Computed values

TiO2, thin film exposing the (001) face, ~9 Å thick by DFT-LDA => electron affinity χ 4.4 eV
BiSbSe2Te [R3m], sheet, 1 layer by PBE+D3(BJ) => electron affinity χ 4.6 eV
NaS2 (110) surface [I-42d, #122], 6.9 Å thin film by optB88-vdW => electron affinity χ 3.4 eV
NaLuO2 (001) surface [I4_1/amd, #141], 10.1 Å thin film by PBE0@PBE => electron affinity χ 1.0 eV
Cr2O2BrCl, sheet by HSEsol => electron affinity χ 4.1 eV
SnO [Pmn21], sheet, 3 layers by rev-vdW-DF2 => electron affinity χ 3.4 eV; vs observed: SnO (P4/nmm): electron affinity 3.8 eV (printed film about 4 nm thick, UPS)
In3PAs2 [P3m1], (11-20) surface, 8.6 Å film by HSE06+D3(BJ) => electron affinity χ 3.9 eV
BeSnAs2 (11-20) surface [R3m, #160], 6.0 Å thin film by BLYP+D3(BJ) => electron affinity χ 4.6 eV
ordered HgS0.4Se0.4Te0.2 (100) surface [Imm2, #44], 4.3 Å thin film by GGA-PBEsol => electron affinity χ 4.3 eV
GaAlP2 [P3m1], (11-20) surface, 7.8 Å film by MS2 => electron affinity χ 3.8 eV
GaAlS3 (100) surface [C2/m, #12], 22.7 Å thin film by r2SCAN meta-GGA => electron affinity χ 5.3 eV
BiSbSeTe2 [R3m, #160], isolated sheet, 2-layer slab by HSE06@PBE (remark: doubtful) => electron affinity χ 4.3 eV
GaAl2As2P [Cm], (010) surface, 4.0 Å film by HSE06@PBE => electron affinity χ 3.4 eV
CdTaVO6 (010) surface [Cm, #8], 5.5 Å thin film by GGA-PBE => electron affinity χ 5.3 eV
B1 ZnO (110) surface, 15.1 Å thin film by rev-vdW-DF2 => electron affinity χ 5.4 eV; vs observed: ZnO (P63mc): electron affinity 4.45 eV
Cd2ZnSSe2 (100) surface [I-4m2, #119], 4.2 Å thin film by r2SCAN meta-GGA => electron affinity χ 3.6 eV
Mo4Se4TeS3, sheet by HSE06 hybrid DFT (remark: doubtful) => electron affinity χ 5.5 eV
galena (PbS) [Fm-3m, #225], (001) surface, 8.9 Å thin film by GGA-PBEsol => electron affinity χ 3.6 eV; vs observed: PbS (Fm-3m): electron affinity 4.6 eV (300 K)
InGa5As6 [Cm], (010) surface, 12.2 Å film by PBE0@PBE => electron affinity χ 3.5 eV
ferroelectric LiTaO3 (11-20) surface [R3c, #161], 7.7 Å thin film by PW91 => electron affinity χ 4.1 eV
ordered GaSe0.5S0.5 [R3m, #160], isolated sheet, 3-layer slab by PBE+D3 (remark: doubtful) => electron affinity χ 3.9 eV
Sc3Sb5Te12, isolated sheet by r²SCAN+rVV10 (remark: doubtful) => electron affinity χ 4.5 eV
In2GaAl2P5 [Cm], (010) surface, 4.0 Å film by HSE06@PBE => electron affinity χ 3.4 eV
Ca2NF [R-3m], (11-20) surface, 7.1 Å film by PBEsol+D3(BJ) => electron affinity χ 2.0 eV
PdSeS (100) surface [Pca2_1, #29], 5.8 Å thin film by GGA-PBEsol => electron affinity χ 4.6 eV
rutile SnO2 [P42/mnm], (100) surface, 7.2 Å film by GGA-PBEsol => electron affinity χ 6.4 eV; vs observed: SnO2 (P42/mnm): electron affinity 4.8 eV
Ga3P2Sb (11-20) surface [P3m1, #156], 7.9 Å thin film by DFT-LDA => electron affinity χ 4.4 eV
vacancy-ordered double perovskite Rb2PdCl6 (111) surface [Fm-3m, #225], 17.1 Å thin film by GGA-PBEsol => electron affinity χ 5.4 eV
LiGaSe2 (11-20) surface [R3m, #160], 6.1 Å thin film by GGA-PBE => electron affinity χ 4.4 eV
GaP (110) surface, 7.7 Å thin film by HSE06@PBE => electron affinity χ 3.9 eV; vs observed: electron affinity 3.74 eV ((110) face, photoemission ionisation energy less the band gap)
Bi3SbTe6, isolated sheet by HSE06@PBE => electron affinity χ 4.3 eV
vacancy-ordered double perovskite Cs2SnCl6 (111) surface [Fm-3m, #225], 6.0 Å thin film by HSE06@PBE => electron affinity χ 3.5 eV